Calculated properties

| Formula | Symmetry | System | Functional | Remark | Ionisation energy [eV] | observed |
|---|---|---|---|---|---|---|
| monoclinic Ga3AlN4 | Cm | (010) facet, 7.9 Å thin film | r2SCAN | - | 5.99 | - |
| rhombohedral germanium telluride | - | (11-20) facet, 8.5 Å thin film | MS2 | - | 4.87 | - |
| CuPt-ordered In2PAs | R3m | (11-20) surface, 6.3 Å film | SCAN | - | 5.26 | - |
| hexagonal K3P (potassium phosphide) | P63/mmc | (0001) facet, 20.3 Å thin film | PBE+D3 | - | 2.11 | - |
| orthorhombic In2Al3P5 | Imm2 | (100) facet, 8.0 Å thin film | PBEsol | - | 5.61 | - |
| WMoS4 | Pmmn | sheet, 2 layers | LDA | - | 5.53 | - |
| tetragonal PbFBr | P4/nmm | nanosheet, 2L | vdW-DF | - | 7.37 | - |
| rhombohedral CdPbSTe | R3m | (11-20) facet, 8.4 Å thin film | TPSS | - | 4.90 | - |
| LiMgN (lithium magnesium nitride) | - | (101)-cut slab, about 12 Å thick, with copper in place of the outermost lithium | HSE06 | - | 4.23 | - |
| monoclinic AlNO4 | P21 | (100) facet, 3.9 Å thin film | PBEsol | - | 7.93 | - |
| monoclinic Sb4Se3Te3 | Pm | nanosheet, 2L | LDA | doubtful | 4.74 | - |
| KCl | - | (110) film, about 9 Å thick, with Cs for the outermost K | r2SCAN | - | 5.09 | - |
| α-germanium selenide | Pnma | nanosheet, 2L | LDA | - | 4.78 | GeSe (orthorhombic layered, Pnma): ionisation energy 5.48 eV (XPS) |
| monoclinic WMoO4 | Cm | nanosheet, 2L | r²SCAN+rVV10 | - | 6.71 | - |
| cubic Cs2HfCl6 (cesium hafnium chloride) | Fm-3m | (111) facet, 11.9 Å thin film | PBEsol | - | 6.82 | - |
| tetragonal YPbPS | P4/mmm | (110) facet, 8.7 Å thin film | PBE | - | 3.18 | - |
| orthorhombic Ta2O5 (tantalum pentoxide) | Cmmm | (010) facet, 6.5 Å thin film | PBE | - | 5.54 | - |
| hexagonal zinc telluride | P63mc | (10-10) facet, 15.1 Å thin film | PW91 | - | 5.25 | ZnTe (F-43m): ionisation energy 5.79 eV |
| Ge (germanium) | - | (110) facet, H-terminated 10.0 Å slab | PBEsol | - | 4.34 | - |
| MoTe2 (molybdenum ditelluride) | - | neutral Te-site vacancy in a sheet, supercell size: 36 atoms | PBE | - | 4.89 | - |
| rhombohedral PbHgTe2 | R3m | nanosheet, 1-layer | PW91 | doubtful | 5.25 | - |
| trigonal Hg2SeTe | P3m1 | (11-20) facet, 4.6 Å thin film | PBE | - | 5.35 | - |
| ScNbO4 | I41/a | (001) surface, 10.6 Å film | r2SCAN | - | 7.93 | - |
| trigonal Cd2PCl | P3m1 | (11-20) facet, 4.3 Å thin film | PBEsol | - | 5.72 | - |